{"formula": "CuS", "sg": "P4_2/mmc", "case": "+3% biaxial strain in the (001) plane", "xc": "DFT (PBE)", "density of states within about 0.2 eV of the Fermi level [states/eV per atom]": 0.389, "mean Fermi velocity [10⁵ m/s]": 6.306}
{"formula": "NbMo", "sg": "Cmmm", "xc": "PBE+D2", "density of states within about 0.2 eV of the Fermi level [states/eV per atom]": 0.641, "mean Fermi velocity [10⁵ m/s]": 7.479, "energy relative to the P2/m structure [meV/atom]": -12.43}
{"formula": "Hg2SSe", "sg": "R-3m", "xc": "DFT (PBE)", "density of states within about 0.2 eV of the Fermi level [states/eV per atom]": 0.475, "mean Fermi velocity [10⁵ m/s]": 4.806}
{"formula": "Y2PCl3", "sg": "P4/mmm", "case": "-0.75% biaxial strain in the (100) plane", "xc": "DFT (PBE)", "remark": "doubtful", "density of states within about 0.2 eV of the Fermi level [states/eV per atom]": 0.244}
{"formula": "MoN", "sg": "P6_3/mmc", "case": "+1.6% biaxial strain in the (10-10) plane, other dimensions held", "xc": "DFT (PBE)", "density of states within about 0.2 eV of the Fermi level [states/eV per atom]": 0.422, "energy relative to the unstrained cell [meV/atom]": 13.60, "mean in-plane stress, positive in tension [GPa]": 12.92}
{"formula": "Al2NiCo", "sg": "P4/mmm", "xc": "LAK", "density of states within about 0.2 eV of the Fermi level [states/eV per atom]": 0.362, "mean Fermi velocity [10⁵ m/s]": 6.314, "spin polarisation near the Fermi level [%]": 3.35, "largest spin moment on one atom [μB]": 0.933}
{"formula": "NbTi", "sg": "Cmmm", "case": "on the lattice of NbMn", "xc": "DFT (r2SCAN)", "density of states within about 0.2 eV of the Fermi level [states/eV per atom]": 1.209, "mean Fermi velocity [10⁵ m/s]": 4.647}
{"formula": "Ag3Pd", "sg": "I4/mmm", "case": "-1.5% uniaxial strain along [001]", "xc": "DFT (r2SCAN)", "density of states within about 0.2 eV of the Fermi level [states/eV per atom]": 0.258, "mean Fermi velocity [10⁵ m/s]": 11.14}
{"formula": "Pt", "xc": "DFT (PBE)", "density of states within about 0.2 eV of the Fermi level [states/eV per atom]": 1.888, "mean Fermi velocity [10⁵ m/s]": 4.041, "shear modulus (Hill average) [GPa]": 55.81, "Young's modulus (Hill average) [GPa]": 155.8, "elastic constant C11 [GPa]": 307.9, "elastic constant C12 [GPa]": 220.1, "measured": "shear modulus = 61 GPa (fcc, commercial purity), Young's modulus = 172 GPa (293 K), C11 = 347 GPa (fcc), C12 = 251 GPa (cubic, single crystal, 298 K)"}
{"formula": "Fe2Si", "sg": "P6_3/mmc", "xc": "DFT (PBEsol)", "density of states within about 0.2 eV of the Fermi level [states/eV per atom]": 0.972, "spin polarisation near the Fermi level [%]": -40.29, "largest spin moment on one atom [μB]": 2.043}
{"formula": "MoWCdO6", "case": "two-dimensional (2D) nanosheet", "xc": "DFT (r2SCAN)", "density of states within about 0.2 eV of the Fermi level [states/eV per atom]": 0.334}
{"formula": "FeCoN2", "sg": "P-4m2", "xc": "DFT (PBE)", "density of states within about 0.2 eV of the Fermi level [states/eV per atom]": 0.626, "mean Fermi velocity [10⁵ m/s]": 3.325}
{"formula": "W", "sg": "Im-3m", "xc": "DFT (r2SCAN)", "density of states within about 0.2 eV of the Fermi level [states/eV per atom]": 0.392, "mean Fermi velocity [10⁵ m/s]": 8.519, "Drude plasma energy (mean over directions) [eV]": 7.459, "resistivity times mean free path, ρλ (mean over directions) [10⁻¹⁶ Ω m²]": 8.948, "measured": "plasma energy = 6.2 eV (295 K, Drude fit); W (Im-3m): product of resistivity and mean free path = 10.1 10⁻¹⁶ Ω m² (film, by Fuchs' model, Fuchs-Sondheimer fit of resistivity against thickness)"}
{"formula": "Ag2LaLi", "sg": "P4/mmm", "case": "+0.8% uniaxial strain along [110]", "xc": "LDA (VWN)", "density of states within about 0.2 eV of the Fermi level [states/eV per atom]": 0.648, "mean Fermi velocity [10⁵ m/s]": 5.175}
{"formula": "TiZrSi2", "sg": "Pmn2_1", "xc": "TPSS", "density of states within about 0.2 eV of the Fermi level [states/eV per atom]": 0.288}
{"formula": "VBiTe4", "sg": "P-6m2", "xc": "DFT (PBE)", "density of states within about 0.2 eV of the Fermi level [states/eV per atom]": 0.537, "spin polarisation near the Fermi level [%]": -19.98, "largest spin moment on one atom [μB]": 1.230}
{"formula": "Ni4Co2FeMn", "sg": "Pmm2", "case": "-1% uniaxial strain along [100]", "xc": "DFT (r2SCAN)", "density of states within about 0.2 eV of the Fermi level [states/eV per atom]": 0.677, "spin polarisation near the Fermi level [%]": -58.90, "largest spin moment on one atom [μB]": 3.481}
{"formula": "Zr3Ta2CN4", "sg": "I4/mmm", "xc": "DFT (r2SCAN)", "density of states within about 0.2 eV of the Fermi level [states/eV per atom]": 0.288}
{"formula": "CrNbS4", "sg": "Cmmm", "case": "+2% uniaxial strain along [001]", "xc": "DFT (PBE)", "density of states within about 0.2 eV of the Fermi level [states/eV per atom]": 0.424, "spin polarisation near the Fermi level [%]": 48.40, "largest spin moment on one atom [μB]": 2.701}
{"formula": "TaZrHf2Se8", "case": "two-dimensional (2D) nanosheet", "xc": "WC", "density of states within about 0.2 eV of the Fermi level [states/eV per atom]": 0.306}
{"formula": "GaIn3N3As", "sg": "Pm", "case": "-2.4% uniaxial strain along [100]", "xc": "DFT (LDA)", "density of states within about 0.2 eV of the Fermi level [states/eV per atom]": 0.112, "energy relative to the unstrained cell [meV/atom]": 5.500, "uniaxial stress, positive in tension [GPa]": -4.303}
{"formula": "MnNbGe", "sg": "P-62m", "xc": "vdW-DF-cx", "density of states within about 0.2 eV of the Fermi level [states/eV per atom]": 0.685, "spin polarisation near the Fermi level [%]": 31.87, "largest spin moment on one atom [μB]": 0.811}
{"formula": "TiTa5N3", "sg": "Cm", "xc": "RPBE", "density of states within about 0.2 eV of the Fermi level [states/eV per atom]": 0.312}
{"formula": "Li4CaMgSi2", "sg": "R3m", "case": "-2% biaxial strain in the (0001) plane", "xc": "DFT (PBEsol)", "density of states within about 0.2 eV of the Fermi level [states/eV per atom]": 0.215, "energy relative to the unstrained cell [meV/atom]": 3.474, "mean in-plane stress, positive in tension [GPa]": -1.496}